First-principles data

Compound  Symmetry  Case  Method  Remark  Result  lab value
WSnO₅  No. 8  -  r2SCAN meta-GGA  -  cell parameter a 13.38 Å; lattice parameter b 3.801 Å; c-axis lattice parameter 3.871 Å; ρ_calc 6.454 g/cm3; average nearest-neighbor distance 1.882 Å; β angle of the conventional unit cell 90.33 °  -
NiRhZn₄  No. 139  -  vdW-DF3-opt2  -  volume 15.7 Å³ per atom  -
WTe2  R3m  +3% biaxial strain in the (0001) plane  rev-vdW-DF2  -  volume 26.8 Å³ per atom  -
Ga₃BN₂P₂  No. 115  at the lattice parameters of Al₃BN₂P₂  HSE06 hybrid DFT  -  calculated bandgap energy 1.24 eV  -
Cu₂NaPSe₂S₂  No. 42  -  r2SCAN meta-GGA  doubtful  directionally averaged hole effective mass (harmonic mean) 0.691 m₀  -
Ni6Ga4AlTl  I4/mmm  -  MACE-MPA-0 (machine-learned potential)  -  C44 47.55 GPa; ν_H 0.401; aggregate compressional wave velocity V_P 4.458 km s⁻¹; transverse wave speed c_T in a polycrystalline solid 1.815 km s⁻¹; Debye characteristic temperature from elastic data 259.6 K  -
hafnon (hafnium orthosilicate)  -  (100)-plane biaxial strain: -1%  DFT-LDA  -  volume 10.4 Å³ per atom  unstrained HfSiO4 (I41/amd): volume 10.73 Å³/atom (diffraction)
SrMgAg2Zn2  P-3m1  -  PET-OMAD-S (machine-learned potential)  -  shear modulus (VRH average) 24.07 GPa; VRH Young's modulus 62.50 GPa; C11 106.8 GPa; C12 50.16 GPa; C13 27.64 GPa; C33 64.61 GPa  -